Within MACE-MPA-0 (machine-learned potential), NiMoWAl in No. 216 is found to have a minimum optical phonon frequency ω$_{min}$ at the Γ point (imaginary modes negative) of 57.35 cm^-1.

Sc3BN4 in P21/m was studied in DFT (r2SCAN), where its electron effective mass equals 0.53 m_0.

Al6Se7 in P21/m was studied in DFT (LDA), where its V/N equals 20.3 Å^3/atom.

LuTiAl2O6 in P4/mmm was studied in MACE-MPA-0 (machine-learned potential), where its V/N equals 9.7 Å^3/atom.

Pb$_2$Li$_7$ in No. 65 (+1.5% [100] uniaxial strain) was studied in DFT (r2SCAN), where its electronic DOS in a window of about ±0.4 eV centered on the Fermi energy equals 0.181 states/eV per atom.

Within PBE+D3(BJ), 1T-TiSe$_2$ in No. 164 is found to have an electronic DOS in a window of about ±0.2 eV centered on the Fermi energy of 0.314 states/eV per atom, a mean Fermi speed of 4.170 10⁵ m/s, a G$_{VRH}$ of 31.42 GPa, a Hill Young's modulus E$_H$ of 76.28 GPa, an elastic constant C$_{11}$ of 117.7 GPa and an elastic constant C$_{12}$ of 26.00 GPa. In experiments on TiSe2 (P-3m1), the C11 is 120 GPa and the C12 is 42 GPa.

Within DFT-PBE, AgRbO in No. 139 (-1% isotropic strain within the (001) plane) (remark: doubtful) is found to have a harmonic average of the effective mass of holes over crystal directions of 3.567 m_0.

Within DFT-PBE, CuAu-ordered InGaSb2 in P-4m2 is found to have a formation energy from the elements of -0.13 eV atom⁻¹.

Within DFT-PBE, InPS$_4$ in No. 82 is found to have a calculated smallest direct gap of 2.458 eV. In experiments on it, the band gap is 3.44 eV.

α-V$_2$O$_5$ was studied in r2SCAN+D3(BJ)-ATM (remark: without LO-TO splitting), where its highest phonon wavenumber at q = 0 (without LO–TO splitting) equals 1048 cm^-1. When V2O5 (Pmmn) is measured, the highest zone-centre phonon is 996 cm⁻¹ (layered V2O5 (PDF 41-1426), powder, operando Raman spectroscopy).

TlGaSSe in P3m1 (+0.75% biaxial strain in the (0001) plane) was studied in PBE+D3(BJ), where its V/N equals 26.3 Å^3/atom.

Within DFT-PBE, SnTiBa$_2$O$_6$ in No. 25 is found to have a calculated E$_g$ of 1.81 eV.

Sn2CdMgPbS5 in I4mm was studied in DFT-PBE, where its ρ equals 5.232 g/cc, its avg. NN distance r$_{NN}$ equals 2.683 Å, its lattice constant a equals 4.078 Å, its lattice parameter c equals 28.31 Å and its average distance from the Mg site to its 6 nearest neighbors equals 2.766 Å.

MnFeCo6 in P4/mmm was studied in DFT-PBEsol, where its formation energy from the elements equals 0.07 eV atom⁻¹.

Within GFN1-xTB (tight binding), HfSi$_5$C$_6$ in No. 156 (remark: without LO-TO splitting) is found to have a highest phonon wavenumber at q = 0 (without LO–TO splitting) of 857 cm^-1.

Within DFT-PBEsol, Sn$_2$Pb$_3$Se$_2$Te$_3$ in No. 107 is found to have a calculated smallest direct gap of 0.302 eV.

Within DFT-PBE, NiPdPt$_2$Si$_4$ in No. 6 is found to have an electronic DOS in a window of about ±0.2 eV centered on the Fermi energy of 0.260 states/eV per atom.

Within revPBE, NiCoRuSi$_6$ in No. 156 ([1-100], [11-20] shear strain component = +5.4%) is found to have a calculated E$_g$ of 0.00 eV.

vacancy-ordered double perovskite SnCs$_2$Cl$_6$ was studied in DFT-PBEsol, where its electron effective mass equals 0.54 m_0.

ordered Ge$_{0.75}$Si$_{0.25}$ in No. 164 was studied in GFN1-xTB (tight binding) (remark: without LO-TO splitting), where its highest phonon wavenumber at q = 0 (without LO–TO splitting) equals 322 cm^-1.

Within DFT (r2SCAN), C15 TaBe$_2$ (under 9 GPa pressure) is found to have a B$_0$ of 204 GPa.

Within RPBE, Ta5Si3 in P63/mcm (on the lattice of Mo5Si3) (remark: doubtful: the average over energy may be far from the value at the Fermi level itself, and can even change the other way) is found to have an electronic DOS in a window of about ±0.4 eV centered on the Fermi energy of 0.572 states/eV per atom.

NiPdGe$_2$ in No. 11 (+3% (001) biaxial strain, out-of-plane dimension fixed) was studied in DFT (LDA), where its electronic DOS in a window of about ±0.2 eV centered on the Fermi energy equals 0.324 states/eV per atom and its mean biaxial stress (tension positive) equals 9.266 GPa.

Within PBE+D3(BJ), ZrCl$_4$ in No. 13 (+1.2% [100] uniaxial strain) is found to have a first-shell Zr bond distance (max.) of 2.677 Å and a mean strain normal to the load axis of -0.338 %.

half-Heusler BiCuMg was studied in SevenNet-0 (machine-learned potential), where its B$_0$ equals 58 GPa.

PbSbAsO6 in P312 (-1.2% biaxial strain in the (0001) plane) was studied in DFT (r2SCAN), where its calculated E$_g$ equals 2.61 eV.

Fe$_2$KS$_6$ in No. 227 (under 8 GPa pressure) was studied in optB88-vdW (remark: not the ground state), where its magnetic moment equals 0.26 μB per atom.

Within PET-OMat-S (machine-learned potential), CoK$_3$F$_6$ in No. 225 is found to have a V/N of 16.7 Å^3/atom.

Tl$_3$PBr$_6$ in No. 225 (under 1 GPa pressure) was studied in DFT-PBE, where its V/N equals 34.3 Å^3/atom.

Within DFT-PBEsol, TeMoO$_6$ in No. 123 (under 3 GPa pressure) is found to have a V/N of 13.5 Å^3/atom.

Within PW91, TiNbNi3Al3 in R3m is found to have an electronic DOS in a window of about ±0.2 eV centered on the Fermi energy of 0.346 states/eV per atom.

Within DFT (r2SCAN), ordered Hf$_{0.25}$Zr$_{0.75}$S$_2$ in No. 121 is found to have a calculated smallest direct gap of 1.461 eV.